DFT results

crystal	symmetry	lab value	functional	remark	average volume per atom [Å^3/atom]
spinel MgV$_{2}$O$_{4}$	Fd$\bar{3}$m, No. 227	volume 10.66 Å³/atom (diffraction)	SevenNet-0 (machine-learned potential)	not the ground state	11.2